When Mg2TeO5 [Cmcm, No. 63] is calculated with the study of doping limits (r2SCAN, against HSE06's band edges), the p-type doping limit above the VBM is 1.47 eV and the EC − EF at the n-type doping limit is 0.29 eV.

When MgGa2GeN4 [I-42m, No. 121] is calculated with DFT-HSE06, the volume is 11.5 Å³ per atom.

When the (102) surface of AgCu2SbS4 [I-42m] is calculated with DFT-r2SCAN, the specific surface energy is 0.35 J/m².

When a v_O× center in perovskite BiInO3 [Pna21, No. 33] (O-rich growth conditions) is calculated with DFT-r2SCAN, the defect formation energy is 3.97 eV.

We ran r2SCAN+rVV10 on sulvanite-type Cu3TaTe4 and found that its mass density is 7.13 g/cm³, its E_compound − E_competing phases is -70 meV atom⁻¹ and its atomisation energy per atom is 4.14 eV atom⁻¹.

We ran DFT-r2SCAN on As at infinite dilution in Nb2C (niobium carbide) [P-3m1, No. 164] and found that its E_sol(As_C) is 1.33 eV, its C-site substitutional solution enthalpy of As at solute saturation is 3.25 eV and its volume change per As atom substituting for C is 12.3 Å^3.

When NiRhSi2 (nickel rhodium silicide) [Pmc21, No. 26] is calculated with DFT-r2SCAN, the heat of formation is -0.66 eV atom⁻¹.

We ran DFT-r2SCAN on He at infinite dilution in Ti4C3 (titanium carbide) [C2/m, No. 12] and found that its E_sol(He_C) is 1.79 eV, its C-site substitutional solution enthalpy of He at solute saturation is 1.79 eV, its volume change per He atom substituting for C is 3.3 Å^3 and its He–vacancy binding energy for He on the C site is -0.01 eV.

We ran DFT-r2SCAN on Cu24Sn3RuW4S32 [I-42m, No. 121] and found that its modulus of elasticity in shear is 26 GPa and its E is 70 GPa.

We ran DFT-r2SCAN on Sc3Si5 (scandium silicide) [P-62m, No. 189] and found that its bulk elastic modulus is 102 GPa.

When SrGa5 intermetallic [P6/mmm, No. 191] is calculated with r2SCAN+rVV10, the heat of formation is -0.23 eV atom⁻¹.

When Cu2O [Pn-3m] is calculated with r2SCAN+rVV10, the heat of formation is -0.49 eV atom⁻¹. Experiment gives Cu2O (Pn-3m) a formation enthalpy of -167 kJ/mol, or -0.577 eV/atom (Cu2O type, 298 K).

When a (201) slab of Mo3B2 (molybdenum boride) [P4/mbm, No. 127] is calculated with the study of adsorption in HSE06+D4 (starting from r2SCAN's structures), the CO adsorption energy (HSE06+D4) is -2.002 eV.

We ran DFT-r2SCAN on Ag [Fm-3m, No. 225] and found that its modulus of elasticity in shear is 29 GPa and its E is 80 GPa. In experiments on it, the shear modulus is 30 GPa (bulk) and the Young's modulus is 82.7 GPa (isotropic).

When MgF2 (magnesium fluoride) [Pbcn, No. 60] is calculated with DFT-r2SCAN, the volume is 10.7 Å³ per atom. When MgF2 (P42/mnm) is measured, the volume is 10.88 Å³/atom (diffraction).

When gamma-Fe2WO6 is calculated with DFT-r2SCAN, the OH* binding free energy ΔG_OH is 1.29 eV, the η_OER is 0.54 V, the reaction free energy of the OH* → O* step is 1.77 eV and the distance of the descriptor ΔG(*O) − ΔG(*OH) from 1.6 eV is 0.17 eV.

When CoMoSeO6 [P21212, No. 18] is calculated with r2SCAN+U+rVV10, the mass density is 4.99 g/cm³ and the E_compound − E_competing phases is 45 meV atom⁻¹.

When CuIn5Te8 (copper indium telluride) [C2, No. 5] is calculated with DFT-HSE06, the calculated Eg (direct) is 0.99 eV, the calculated band gap including spin-orbit coupling is 0.79 eV, the mass density is 5.63 g/cm³ and the E_compound − E_competing phases is -5 meV atom⁻¹. In the lab, CuIn5Te8 (alloy, I-42m) shows a band gap of 0.94 eV (UV-vis absorption).

We ran r2SCAN+rVV10 on a v_Pd× center in Nb2Pd3Se8 (niobium palladium selenide) [Pbam, No. 55] and found that its net moment change per monovacancy (ΔM_vac) is 0.00 Bohr magnetons.

When Y2Pd2Ge3 (yttrium palladium germanide) [Cmcm, No. 63] is calculated with DFT-r2SCAN, the bulk elastic modulus is 112 GPa.

When the (102) surface of LiSb3O4I2 [Amm2] is calculated with r2SCAN+rVV10, the specific surface energy is 0.45 J/m².

We ran HSE06+D3 on Bi2Sn2Se5 [P-3m1] and found that its heat of formation is -0.44 eV atom⁻¹.

We ran DFT-r2SCAN on a (10-17) slab of LiNbN2 (lithium niobium nitride) [R-3m, No. 166] and found that its specific surface energy is 0.96 J/m².

We ran DD-r2SCANH on anhydrite (CaSO4) [Cmcm] and found that its bandgap difference (lowest direct − fundamental, DD-r2SCANH) is 0.52 eV.